| crystal | space group | system | functional | remark | result | experimental value |
|---|---|---|---|---|---|---|
| SnV3O8 | P1 | - | r2SCAN+U | - | magnetization M 0.25 μB/atom | - |
| orthorhombic TiTe5 | Cmcm, No. 63 | - | vdW-DF3-opt2 | - | mean atomic volume 31.2 Å^3/atom | - |
| rhombohedral KAuCd2 | R3m, No. 160 | - | vdW-DF3-opt2 | - | mean atomic volume 29.6 Å^3/atom | - |
| orthorhombic tetraindium tritelluride | Pnnm, No. 58 | - | G₀W₀@r2SCAN | - | G0W0 Fermi surface complexity factor for electrons 1.6; smallest principal electron effective mass (G₀W₀) 0.16 m_e; G0W0 electron effective mass along the heaviest direction 0.20 m_e; assured G₀W₀ conduction-band complexity factor 1.6; assured G0W0 electron DOS effective mass 0.23 m_e | - |
| Heusler Ni2MnIn | - | double counting: fixed, bands: r2scan, kelvin: 600, wavelength: 5000 | r2SCAN+DMFT at 600 K with a fixed double counting, paramagnetic, from the conductivity under 0.5 eV | - | effective plasma frequency ωp from the DMFT optical spectral weight below 0.5 eV 4.36 eV | - |
| monoclinic Ag2Nb4O11 | Cc, No. 9 | - | TASK | - | calculated difference between the minimum direct gap and the fundamental gap with the TASK functional 0.02 eV | - |
| hexagonal tantalum disulfide | P-6m2, No. 187 | - | r2SCAN+rVV10 | - | mean atomic volume 19.6 Å^3/atom | TaS2 (Fmm2): volume 35.06 Å³/atom (diffraction) |
| cubic Ba2GdRuO6 | Fm-3m, No. 225 | - | Meep, on r2SCAN with the gap of HSE06 | - | image contrast of the mask's dense lines 99.8 %; mask-induced best-focus difference between two pitches 12.9 nm | - |
| orthorhombic AgCd2AlO4 | Pmn2_1, No. 31 | - | B3LYP | - | calculated Eg 2.07 eV | - |
| monoclinic potassium hexafluorohafnate | C2/c, No. 15 | - | r2SCAN0 | - | calculated minimum vertical gap between the valence and conduction bands 10.15 eV; mass density 4.85 g/cm³; ΔE vs. competing phases -11 meV atom⁻¹ | density 4.76 g/cm³ |
| Sn2Te5 | R-3m | temperature: 300 | r2SCAN+rVV10 | - | Γ_4ph/Γ_total of heat-carrying phonons at room temperature (r2SCAN, BTE) 10.0 %; increase in κL from natural abundance to isotopically pure at room temperature in r2SCAN 0.52 % | - |
| orthorhombic Gd3Si2O8Br | Ima2, No. 46 | - | r2SCAN with the gap of HSE06, with independent particles | - | extinction coefficient κ of the film at a wavelength of 193 nm 0.05; Re(ñ) of the film at 193 nm 2.17 | - |
| triclinic Ag10Si4O13 | P-1, No. 2 | - | r2SCAN | - | mass density 6.32 g/cm³; ΔE vs. competing phases 23 meV atom⁻¹; cohesion energy 4.53 eV per atom | - |
| A15 Nb3Os | Pm-3n | - | r2SCAN | - | heat of formation -0.31 eV per atom | - |
| monoclinic CuAsO4 | C2/c, No. 15 | - | Boltzmann equation in r2SCAN+U | - | κC/(κP + κC) at room temperature (r2SCAN+U phonon BTE) 2.05 %; κL,max/κL,min at room temperature from the r²SCAN+U phonon BTE 2.62; minimum over directions of the lattice thermal conductivity κl at room temperature from Boltzmann transport using r2SCAN with a Hubbard U correction 6.90 W m⁻¹ K⁻¹; mean phonon Γ/ω (r2SCAN+U, 300 K) 1.2 %; κl,avg at room temperature from r²SCAN+U 12.07 W m⁻¹ K⁻¹ | - |
| rhombohedral calcium zirconium borate | R-3, No. 148 | - | rev-vdW-DF2 | - | magnetization M 0.00 μB/atom | - |
| Zn3In2Te6 | R3 | - | r2SCAN+U | - | BTE-calculated LTC along the a axis at room temperature using r2SCAN+U 3.02 W m⁻¹ K⁻¹; r2SCAN+U phonon thermal conductivity in the b direction at room temperature from the Boltzmann transport equation 3.02 W m⁻¹ K⁻¹; κL along c at room temperature (r2SCAN+U, phonon BTE) 3.05 W m⁻¹ K⁻¹; phonon thermal conductivity κph in the direction where it is highest, from the Boltzmann equation with r2SCAN+U at room temperature 3.05 W m⁻¹ K⁻¹; r2SCAN+U BTE phonon MFP at 50% thermal conductivity accumulation at room temperature 95.5 nm; orientation-averaged κph at room temperature with all elements monoisotopic (Boltzmann transport, r2SCAN with a Hubbard U correction) 3.06 W m⁻¹ K⁻¹ | - |
| hexagonal BaInSn | P-6m2, No. 187 | - | r2SCAN | - | mass density 5.79 g/cm³; ΔE vs. competing phases 57 meV atom⁻¹; cohesion energy 3.21 eV per atom; total density of states (TDOS) at EF 0.49 per eV per atom | - |
| Ca3Al2O6 | R3c | - | HSE06 | - | magnetization M 0.00 μB/atom | - |
| BaLaBi | I4/mmm | - | PBEsol | - | mean atomic volume 38.1 Å^3/atom | - |
| β-GaO(OH) | Pmn21 | - | r2SCAN | - | mass density 5.39 g/cm³; ΔE vs. competing phases 14 meV atom⁻¹; cohesion energy 4.39 eV per atom | GaO(OH) (phase not stated): density 5.23 g/cm³ (orthorhombic) |
| Sr3Ag4Ga4 | Immm | (121) surface | r2SCAN | - | specific surface energy 0.68 J/m^2 | - |
| orthorhombic BiSb3S6 | Pmn2_1, No. 31 | - | r2SCAN+rVV10 | - | bulk modulus B0 32 GPa | - |
| trigonal LaRhTeO6 | P-31c, No. 163 | - | a fit to the RPA's screening (on r2SCAN's bands) | - | inverse screening length μ 1.39 Å⁻¹ | - |
| monoclinic Na2ZnPtO4 | P2/c, No. 13 | temperature: 300 | HSE06 | - | κL,c (300 K, BTE, HSE06) 9.27 W m⁻¹ K⁻¹; HSE06 gain in phonon thermal conductivity at room temperature on removing isotope scattering 0.6 % | - |
| orthorhombic SrCu2O3 | Cmmm, No. 65 | temperature: 300 | HSE06 | without scattering by spins | HSE06 BTE lattice thermal conductivity κL in the best-conducting direction at room temperature 10.58 W m⁻¹ K⁻¹; average lattice thermal conductivity without isotope scattering at room temperature from the Boltzmann transport equation using HSE06 7.73 W m⁻¹ K⁻¹; lattice thermal conductivity along the a axis at room temperature from the Boltzmann transport equation with HSE06 10.58 W m⁻¹ K⁻¹; lattice thermal conductivity along the b axis at room temperature from the Boltzmann transport equation with HSE06 8.26 W m⁻¹ K⁻¹; κL,c (300 K, BTE, HSE06) 4.22 W m⁻¹ K⁻¹ | - |
| Ca2Ni2In | C2/c | - | r2SCAN | - | heat of formation -0.28 eV per atom | - |
| monoclinic Mg6Se5S | C2/m, No. 12 | - | r2SCAN | - | heat of formation -1.49 eV per atom | - |
| hexagonal Ca2NiIrI | P-6m2, No. 187 | - | r2SCAN | - | mass density 6.10 g/cm³; ΔE vs. competing phases -9 meV atom⁻¹; cohesion energy 4.26 eV per atom | - |
| orthorhombic Sr3Al2N4 | Pnna, No. 52 | temperature: 300 | HSE06 | - | κL,c (300 K, BTE, HSE06) 2.54 W m⁻¹ K⁻¹ | - |
| hexagonal YHf3N4 | P6_3/mmc, No. 194 | - | r2SCAN | - | bulk modulus B0 242 GPa | - |
| triclinic Na2Mn3O7 | P-1, No. 2 | - | r2SCAN+U | - | calculated minimum vertical gap between the valence and conduction bands 2.12 eV | - |